SnNdRbBr6 (P312, #149) was studied in r2SCAN+rVV10, where its volume equals 39.1 Å³ per atom. Within DFT-r2SCAN, VNpTlO6 (C2, #5) is found to have a volume of 18.3 Å³ per atom. Within r2SCAN+rVV10, ThAgNaBr6 (P42nm, #102) is found to have a volume of 32.5 Å³ per atom. GdHO (F-43m, #216) was studied in DFT-r2SCAN, where its volume equals 12.9 Å³ per atom. Within r2SCAN+rVV10, C10H22Br2N2 (C2/c, #15) is found to have a volume of 9.1 Å³ per atom. Ti2K2S5 (C2/c, #15) was studied in DFT-r2SCAN, where its volume equals 24.3 Å³ per atom. SnBi6O12 (R-3, #148) was studied in DFT-r2SCAN, where its volume equals 15.1 Å³ per atom. Within DFT-r2SCAN, Hf5N4 (R-3m) is found to have a volume of 12.9 Å³ per atom. RuK4O4 (I4/m, #87) was studied in DFT-r2SCAN, where its volume equals 18.1 Å³ per atom. Within r2SCAN+rVV10, TmPbRbCl6 (P312, #149) is found to have a volume of 33.3 Å³ per atom. CdRb2I2Cl2 (I4/mmm, #139) was studied in r2SCAN+rVV10, where its volume equals 35.2 Å³ per atom. Co3NiMgO8 (R-3m, #166) was studied in r2SCAN+U, where its volume equals 10.4 Å³ per atom. Within DFT-r2SCAN, Sn2Pd2Mg3 (C2/m, #12) is found to have a volume of 19.5 Å³ per atom. Within r2SCAN+rVV10, Cs2TiIBr5 (I4mm) is found to have a volume of 34.9 Å³ per atom. PuSi2 (P6/mmm) was studied in DFT-r2SCAN, where its volume equals 18.8 Å³ per atom. In experiments on PuSi2 (I41/amd), the volume is 17.99 Å³/atom (diffraction). AuMnCs2Br6 (I4/mmm, #139) was studied in r2SCAN+U+rVV10, where its volume equals 31.9 Å³ per atom. CuCoAs (P4/nmm, #129) was studied in DFT-r2SCAN, where its volume equals 13.1 Å³ per atom. Within DFT-r2SCAN, GaPd2Dy (Pnma, #62) is found to have a volume of 18.1 Å³ per atom. CsNaAl2Br8 (R-3) was studied in r2SCAN+rVV10, where its volume equals 32.2 Å³ per atom. Fe13Y3B2 (P6/mmm, #191) was studied in DFT-r2SCAN, where its volume equals 13.7 Å³ per atom. Within DFT-r2SCAN, Cr2Ni9Pd (P4/mmm) is found to have a volume of 11.3 Å³ per atom. Within DFT-r2SCAN, Ag2RbPO4 (I-42m, #121) is found to have a volume of 14.9 Å³ per atom. ordered Ni7Ga0.5Al0.5 (P4/mmm, #123) was studied in DFT-r2SCAN, where its volume equals 10.8 Å³ per atom. AmNaO2 (I41/amd, #141) was studied in DFT-r2SCAN, where its volume equals 14.8 Å³ per atom. Within DFT-r2SCAN, KHS2O7 (P21/c, #14) is found to have a volume of 13.7 Å³ per atom. ZnRhFeNb (F-43m, #216) was studied in DFT-r2SCAN, where its volume equals 14.1 Å³ per atom. Within DFT-r2SCAN, Cr4GeSe8 (F-43m, #216) is found to have a volume of 22.2 Å³ per atom. Cd2Sm (P6/mmm, #191) was studied in DFT-r2SCAN, where its volume equals 25.1 Å³ per atom. When Cd2Sm (P-3m1) is measured, the volume is 24.75 Å³/atom (diffraction). Within r2SCAN+rVV10, Y8As3PTe4 (R-3m, #166) is found to have a volume of 26.4 Å³ per atom. Within DFT-r2SCAN, MoLaN3 (P21/m, #11) is found to have a volume of 16.9 Å³ per atom. Within DFT-r2SCAN, Al6GaAg5 (C2/m, #12) is found to have a volume of 16.5 Å³ per atom. Within DFT-r2SCAN, ordered Hf1.5Ti0.5Zn (P4mm, #99) is found to have a volume of 18.7 Å³ per atom.